DFT results

ordered Mg0.25Zn0.75O in Pm, No. 6, strained +2.25% in shear between [001] and [100]
functional: PBEsol
computed bandgap energy: 1.22 eV
experiment: Mg0.25Zn0.75O (alloy, P63mc): band gap 3.83 eV (film, optical absorption)

monoclinic MoTe2, biaxial ε∥ = +4.5%, (001) plane
functional: PBE
computed bandgap energy: 0.00 eV
experiment: MoTe2 (1T', P21/m): optical gap 0.06 eV (monolayer, mechanically exfoliated, approximate, FTIR absorption)

GeSb2Se4, 2D sheet
functional: HSE06@PBE
remark: doubtful
valence band maximum below the vacuum level: 5.07 eV

ordered Mo0.25W0.75Se1.5Te0.5, 2D sheet, uniaxially strained in-plane by +1%, normal to a shortest lattice vector
functional: PBEsol
remark: doubtful
valence band maximum below the vacuum level: 4.84 eV

Co6ZrSnGe5 in P-6m2, No. 187
functional: rev-vdW-DF2
remark: doubtful: it includes the strain energy of another functional's geometry
formation energy per atom: -0.30 eV atom⁻¹

CuO in P4_2/mmc, No. 131
functional: BLYP
remark: doubtful: it includes the strain energy of another functional's geometry
formation energy per atom: -0.64 eV atom⁻¹
experiment: CuO (monoclinic, C2/c): formation enthalpy -157.3 kJ/mol, or -0.8152 eV/atom

h-BN
functional: rev-vdW-DF2
electron band mass: 0.53 m_0

MgSnO3 in R3m, No. 160
functional: rigid-ion Morse (force field)
remark: doubtful: the cell is unstable against strain in DFT
bulk modulus B0: 129 GPa

Hf2ZrNbO8 in Pmm2, No. 25
functional: PBE
remark: doubtful
DOS near EF (about ±0.4 eV): 0.254 states/eV per atom

In2Al5 in C2/m, +1% biaxial strain in the (100) plane, other dimensions held
functional: LDA
DOS near EF (about ±0.2 eV): 0.394 states/eV per atom
energy relative to the unstrained structure: 1.130 meV/atom
average of the two in-plane principal stresses (tension taken as positive): 1.203 GPa

wurtzite CdSe, uniaxially strained by +1% along [0001]
functional: PBEsol
volume per atom: 28.1 Å3/atom
experiment: unstrained CdSe (P63mc): volume 28.05 Å³/atom (diffraction)

Cu3Ni in I4/mmm, No. 139
functional: PBEsol
computed bandgap energy: 0.00 eV
experiment: Cu0.75Ni0.25 (alloy, Fm-3m): band gap 0 eV (metallic, no gap)

SrAl2HfO6 in Imm2, +2% biaxial strain in the (100) plane
functional: vdW-DF2
computed bandgap energy: 4.09 eV

MgZnSi2N4 in P21, +1.5% biaxial strain in the (001) plane
functional: PBEsol
electron band mass: 0.34 m_0

LaLuAl2O6 in Imm2, No. 44
functional: PBE
volume per atom: 10.6 Å3/atom

HfTa2C3 in Immm
functional: r2SCAN
DOS near EF (about ±0.2 eV): 0.261 states/eV per atom